Calculated properties

Crystal	Space group	Functional	Remark	Result	experimental value
kagome-staircase Ni3V2O8	-	MS2	-	isotropic shear modulus 68.5 GPa; isotropic Young's modulus 177 GPa; isotropic Poisson's ratio 0.295; elastic constant C11 228 GPa; elastic constant C12 99.6 GPa; elastic constant C13 95.4 GPa	-
AsI3	R-3, rhombohedral	optB86b-vdW	it relaxed far from the starting structure	energy of formation -0.19 eV per atom	formation enthalpy = -58.2 kJ/mol (D0_5, trigonal, 298 K)
GaBr3	P21/c, monoclinic	vdW-DF3-opt2	-	volume 31.3 Å³ per atom	volume = 32.76 Å³/atom (diffraction)
Ca5(BO3)3F	Cm, monoclinic	DFT (PBE)	-	energy of formation -3.00 eV per atom	-
chalcopyrite CuAlS2	-	PBE0	-	isotropic shear modulus 36.5 GPa; isotropic Young's modulus 95.2 GPa; isotropic Poisson's ratio 0.306; elastic constant C11 110 GPa; elastic constant C12 63.9 GPa; elastic constant C13 68.3 GPa	-
hexagonal P4O10	-	rev-vdW-DF2	-	energy of formation -1.98 eV per atom	formation enthalpy = -713.2 kcal/mol (hexagonal (H form), 298 K)
AlB2-type MnB2	-	r²SCAN+D4	in its own antiferromagnetic order	net moment 0.00 μB per atom	saturation moment per atom = 0.0833 μB (AlB2 type, bulk magnetic measurements)
WOCl4	I4, tetragonal	r²SCAN0	-	theoretical band gap 3.92 eV	-